Simulation summary

PBE gives the 3C-carborundum (1 1 0) surface (15.5 Å film, hydrogen-capped) a surface energy relative to the bulk and H2 molecules of -0.093 J/m².
rVV10 gives orthorhombic germanium(II) sulfide [Pnma] a volume of 22 Å³/atom. Experimentally, it has a volume of 20.48 Å³/atom (diffraction).
rVV10 gives a sheet of YBr [P-3m1] (3 layers) a work function of 4.7 eV.
r²SCAN predicts that the (100) surface of ZrTiPt2Si2 [Pmn21] (5.8 Å film) has a work function of 4.5 eV.
HSE06@PBE gives Ga2AlSb3 [I-4m2] a computed band gap of 0.9 eV.
PBE predicts that a neutral vacant molybdenum site in WMoSe4 [P-6m2] (under -1.2% of biaxial strain in the (0001) plane, 24-atom cell, from the pure elements) (remark: doubtful: it includes the strain energy of another functional's geometry) has a formation energy of 4.8 eV.
SevenNet-l3i5 (machine-learned potential) gives the (001) surface of CoSbS [P213] (11.7 Å film) a surface energy of 0.6 J/m2.
PBEsol gives a substitutional copper impurity at the nickel site (next to 4 Al and 10 Ni) in Ni3Al2 [P4/mmm] (1 in 24) a substitution energy of 0.3 eV.
PBEsol gives an isolated sheet of Ge4H (with Br for the outermost H) a work function of 5.1 eV.
r²SCAN predicts that a neutral vacant copper site in Cu3TeS3Cl [R3m] (32-atom cell) has a computed widest gap near the Fermi level of 1.085 eV and a computed gap between filled and empty levels of 0.000 eV.
MACE-MPA-0 (machine-learned potential) gives the SrCu2N2 (1 1 0) surface [P2/m] (7.5 Å film) a surface energy of 0.3 J/m2.
PBEsol predicts that the ZnAg3 (0001) surface [P63/mmc] (9.3 Å film) has a computed band gap of 0.0 eV.
PBEsol gives perovskite barium metastannate a volume of 14 Å³/atom. Experimentally, BaSnO3 (Pm-3m) has a volume of 13.87 Å³/atom (diffraction).
PBE predicts that the MgHg2Te3 (1 0 0) surface [I-4m2] (9.2 Å film) has an ionization potential of 5.2 eV.
PBE predicts that SbAs3 [R-3m] has a density of 5.666 g/cm³, a mean distance to the nearest neighbour of 2.599 Å, a lattice constant a of 7.914 Å, a lattice constant c of 11.23 Å, a mean distance from Sb to its 3 nearest neighbours of 2.762 Å and a mean distance from As to its 3 nearest neighbours of 2.617 Å.
PBEsol predicts that Ca6As3BrCl2 [P31m] has a computed band gap of 1.7 eV.
r²SCAN gives a substitutional indium impurity at the cadmium site (site 1 of 2) in Cd2TiSnO6 [R3] (1 in 8) a substitution energy of 0.3 eV.
RPBE gives a slab model of the (10-10) surface of RhBi (about 7 Å thick, with Sn for the outermost Bi) a work function of 3.9 eV.
PBEsol predicts that V substituting for Ti in Ba2TiRuO6 [Fm-3m] (1 in 4) has a density of states within about 0.4 eV of the Fermi level of 0.311 states/eV per atom, a spin polarisation near the Fermi level of -46.83 %, a net spin moment of the cell of 6.992 μB and a largest spin moment on one atom of 1.048 μB.
PBE predicts that Mg6P3As [R-3m] has a computed band gap of 0.5 eV.
LDA predicts that β-FeB [Pnma] has a density of states within about 0.2 eV of the Fermi level of 0.840 states/eV per atom, a spin polarisation near the Fermi level of -62.83 % and a largest spin moment on one atom of 1.336 μB. As measured, it has an ordered moment of 1.1 μB (for Fe, 4 K, magnetisation).
PBEsol predicts that Ta3Cr2NbC6 [Pmm2] has a volume of 10 Å³/atom.
LDA gives the (010) surface of La2HgPbSi2 [Imm2] (6.8 Å film) a work function of 3.4 eV.
optB88-vdW gives an isolated sheet of Bi2SSeTe [R3m] (2 layers) (remark: doubtful) an electron affinity of 4.6 eV.